Formula; Symmetry; Theory; Remark; Result; expt.
Ca5VO6; C2/m; HSE06; -; calculated Eg^dir 3.19 eV; -
SnGaAgSe4; I-4; HSE06; -; calculated Eg^dir 1.86 eV; -
CoCrSi; Pnma; HSE06; -; calculated Eg^dir 0.90 eV; -
ordered Mg0.2Cd0.8Te; I-4m2; HSE06; -; "calculated Eg^dir 1.85 eV; calculated energy gap including spin-orbit interaction 1.56 eV"; -
chalcopyrite AlAgS2; I-42d; r2SCANh; -; "calculated Eg^dir 3.20 eV; calculated energy gap including spin-orbit interaction 3.17 eV; theoretical density 3.89 g/cm^3; decomposition energy (negative if stable) -87 meV/atom"; band gap 3.13 eV (single crystal, room-temperature gap), band gap 3.13 eV (chalcopyrite), density 3.94 g/cm³ (chalcopyrite)
Ag2BeSiTe4; I-4; HSE06; -; calculated Eg^dir 1.83 eV; -
MoBiSbO6; C2; HSE06; -; "calculated Eg^dir 3.47 eV; theoretical density 6.56 g/cm^3; decomposition energy (negative if stable) 21 meV/atom"; -
SrCr2O6; C2/m; r2SCAN+U; -; "calculated Eg^dir 0.92 eV; calculated energy gap including spin-orbit interaction 0.69 eV"; -
BeZn2O3; Cmc2_1; r2SCANh; -; "calculated Eg^dir 3.64 eV; theoretical density 5.32 g/cm^3; decomposition energy (negative if stable) 22 meV/atom"; -
Nb2CaO4; Pbcm; PBE0; -; "calculated Eg^dir 3.08 eV; calculated energy gap including spin-orbit interaction 2.76 eV; theoretical density 5.53 g/cm^3; decomposition energy (negative if stable) -98 meV/atom"; -
chalcopyrite MgSiAs2; I-42d; HSE06; -; calculated Eg^dir 1.78 eV; band gap 1.83 eV
dolomite-type BaTiB2O6; R-3; r2SCANh; -; "calculated Eg^dir 3.91 eV; calculated energy gap including spin-orbit interaction 3.89 eV; theoretical density 4.20 g/cm^3; decomposition energy (negative if stable) -6 meV/atom"; -
TlDyTe2; R-3m; HSE06; 4f levels left out; calculated Eg^dir 2.04 eV; -
Ba2UO5; C2/c; HSE06; -; "calculated Eg^dir 4.17 eV; calculated energy gap including spin-orbit interaction 3.79 eV; theoretical density 6.79 g/cm^3; decomposition energy (negative if stable) -30 meV/atom"; -
Ga2Sr3O6; R-3; HSE06; -; calculated Eg^dir 4.46 eV; -
BaCu2SiS4; I-42m; r2SCAN+rVV10; -; calculated Eg^dir 1.54 eV; -
Sr2RhHfO6; C2/m; HSE06; -; calculated Eg^dir 1.49 eV; -
AlI3O9; P6_3; HSE06; -; "calculated Eg^dir 5.04 eV; calculated energy gap including spin-orbit interaction 4.85 eV"; -
Ba2YAlTe5; Cmc21; HSE06; -; calculated Eg^dir 1.81 eV; -
Cu5LiI6; C2; HSE06; -; "calculated Eg^dir 3.01 eV; calculated energy gap including spin-orbit interaction 2.78 eV"; -
BiSbTeSe2; R3m; HSE06; -; calculated Eg^dir 0.74 eV; BiSbTeSe2 (tetradymite solid solution, R-3m): band gap 0.3 eV (77 K, scanning tunneling spectroscopy)
InAsTe3; R3m; HSE06; -; calculated Eg^dir 1.42 eV; -
NaSb3O4Br2; Amm2; HSE06; -; calculated Eg^dir 3.48 eV; -
Eu2AsCl; R-3m; HSE06; -; calculated Eg^dir 0.93 eV; -
BiCdO3; R3; HSE06; -; calculated Eg^dir 2.37 eV; -
Sb2Te3; R-3m; HSE06+D3; -; "calculated Eg^dir 0.20 eV; theoretical density 6.84 g/cm^3; decomposition energy (negative if stable) -34 meV/atom"; density 6.5 g/cm³ (rhombohedral)
CdTl2GeS4; I-42m; HSE06; -; "calculated Eg^dir 1.62 eV; calculated energy gap including spin-orbit interaction 1.40 eV; theoretical density 5.84 g/cm^3; decomposition energy (negative if stable) 28 meV/atom"; -
wurtzite-stannite SnHgAg2S4; -; HSE06; -; "calculated Eg^dir 1.03 eV; calculated energy gap including spin-orbit interaction 1.02 eV"; band gap 1.32 eV (wurtzite-stannite)
Bi4CaO9; Cmc2_1; HSE06; -; "calculated Eg^dir 1.20 eV; calculated energy gap including spin-orbit interaction 1.19 eV"; -
GaAgTeS; Cc; HSE06; -; calculated Eg^dir 1.63 eV; -
K2NaAlP2; Ibam; HSE06; -; calculated Eg^dir 2.64 eV; -
PbZn2SiP4; I-4; HSE06; -; "calculated Eg^dir 1.50 eV; calculated energy gap including spin-orbit interaction 0.97 eV"; -